DFT results

With PBEsol, we obtain for HfS2 (Fd-3m) (+2% biaxial strain in the (111) plane, other dimensions held) a computed minimum direct band gap of 0.590 eV. With HSE06@PBE, we obtain for orthorhombic ordered Hf0.25Zr0.75O2 (Pmm2) (-1.2% uniaxial strain parallel to [001]) a computed energy gap of 6.07 eV. Calculations on BN (P-6m2) (+1% uniaxial strain along [11-20], other dimensions held) with rev-vdW-DF2 (remark: without LO-TO splitting) yield a top zone-centre optical mode of 1324 1/cm. Experiment gives unstrained BN (hexagonal, AA' stacking, P63/mmc) a highest zone-centre phonon of 1366 cm⁻¹ (Raman spectroscopy). Calculations on a sheet of BiSbTe3 (+1.5% biaxial strain in its plane) with HSE06@PBE yield a computed minimum direct band gap of 1.386 eV. With GLLB-SC, we obtain for orthorhombic Cd2ZnS2Se (Imm2) a computed energy gap of 2.28 eV. With r2SCAN+rVV10, we obtain for hexagonal W2TaSnS8 (P-6m2) a computed energy gap of 0.00 eV. Calculations on NaFeAs (P4/nmm) with PBE (remark: doubtful) yield an average volume per atom of 17.7 Å³/atom. Calculations on FePtNi2 (Pmmm) (-2.4% biaxial strain in the (001) plane) with PET-OMat-S (machine-learned potential) yield an average volume per atom of 11.8 Å³/atom. With r²SCAN, we obtain for trigonal Pt9Al2Ge (P-3m1) an average volume per atom of 14.9 Å³/atom. With RPBE, we obtain for orthorhombic VTa2NbS8 (Pmmm) (-1% equibiaxial strain in (001)) a N(E) within ~0.4 eV of E_F of 0.521 states/eV per atom, a spin polarization P close to the Fermi level of 19.82 % and a maximum site-projected spin moment of 1.246 Bohr magnetons. Calculations on trigonal Ga3Te2S (P-3m1) (P3m1 site ordering, fraction of unlike pairs = 17%) with PET-MAD-S 1.6 (machine-learned potential) yield an enthalpy of formation of -0.27 eV atom⁻¹. With HSE06, we obtain for hexagonal ordered Ge0.75Sn0.25 (P-6m2) (remark: doubtful: the step to a band edge, which was taken from another method's bands, may not hold here) a computed energy gap of 0.00 eV. With PBEsol, we obtain for orthorhombic ordered In0.75Ga0.25P (Pmmm) (at 1.5 GPa) (remark: doubtful) a N(E) within ~0.2 eV of E_F of 0.365 states/eV per atom. Calculations on orthorhombic Hf4O7Te (Pmm2) with PBEsol yield a volumetric mass density of 9.489 g cm⁻³, an average nearest-neighbor distance ⟨d_NN⟩ of 2.093 Å, a lattice parameter a of 3.469 Å, a lattice parameter b of 3.753 Å, a length of lattice vector c of 12.82 Å and a mean first-shell distance ⟨R⟩ for the Hf site of 2.139 Å. With PBE0@PBE, we obtain for orthorhombic gallium orthophosphate (GaPO4) (Pnma) a computed energy gap of 6.54 eV. Measurements on GaPO4 (P3121) find a band gap of 7.1 eV. With SCAN, we obtain for orthorhombic Ta3WVC5 (Imm2) a N(E) within ~0.2 eV of E_F of 0.430 states/eV per atom. Calculations on NbWSe3Te (P3m1) (+2% biaxial strain in the (0001) plane) with LAK yield a N(E) within ~0.2 eV of E_F of 0.514 states/eV per atom. Calculations on D019 V3Sn (at 8 GPa) with PBEsol yield an average volume per atom of 14.3 Å³/atom. Experimentally, V3Sn (P63/mmc) at ambient pressure has a volume of 15.99 Å³/atom (diffraction). With SevenNet-0 (machine-learned potential), we obtain for orthorhombic Pb3ZrHf2O9 (Cmmm) a min. optical phonon freq. at Γ (imag. as negative) of -126.8 1/cm. With WC, we obtain for NaLiNbO2 (P3m1) (remark: doubtful: it includes the strain energy of another functional's geometry) an enthalpy of formation of -1.74 eV atom⁻¹. With PBE, we obtain for orthorhombic TaV3O8 (Pmmm) a computed energy gap of 0.00 eV. Calculations on double perovskite Ba2ZnOsO6 with PBE yield a N(E) within ~0.2 eV of E_F of 0.468 states/eV per atom, a spin polarization P close to the Fermi level of 95.76 % and a maximum site-projected spin moment of 0.849 Bohr magnetons. Calculations on Rb2CuVO4 (Cmc21) with PBE+U yield a lattice parameter a of 5.998 Å, a lattice parameter b of 12.17 Å and a length of lattice vector c of 8.068 Å. Calculations on Li2SnF6 (P-31m) with HSE06 yield a computed energy gap of 7.35 eV. With LDA, we obtain for tetragonal GaVS2Se2 (P-4m2) (-4.5% equibiaxial strain in (001)) a magnetic moment of 0.16 μB/atom. Calculations on RbLiNb2S6 (R32) with PBEsol yield an average volume per atom of 20.8 Å³/atom. Calculations on hexagonal AlBNSb (P-6m2) with PBEsol+D3 yield an average volume per atom of 18.6 Å³/atom. Calculations on hexagonal LaC6 (P63/mmc) with LAK (remark: doubtful: it includes the strain energy of another functional's geometry) yield an enthalpy of formation of -0.22 eV atom⁻¹. Calculations on fluorite-type PtIn2 (at 1 GPa) with PBEsol yield a N(E) within ~0.2 eV of E_F of 0.376 states/eV per atom and a Fermi velocity averaged over the Fermi surface of 11.45 10⁵ m/s. Calculations on CaMnO3 (Pm-3m) with CHGNet 0.3.0 (machine-learned potential) (remark: not the ground state) yield an average volume per atom of 11.0 Å³/atom. Calculations on CoPt2NiSi4 (Pm) (+2.25% shear strain between [001] and [010]) with PBEsol yield a N(E) within ~0.2 eV of E_F of 0.260 states/eV per atom, a strain energy E_s of 2.426 meV/atom and a τ of 2.626 GPa. Calculations on tetragonal bismuth(V) fluoride (BiF5) (I4/m) with PBE+D3(BJ) yield a min. optical phonon freq. at Γ (imag. as negative) of 96.76 1/cm and a relative permittivity ε_r (electronic contribution, averaged over directions) of 2.679.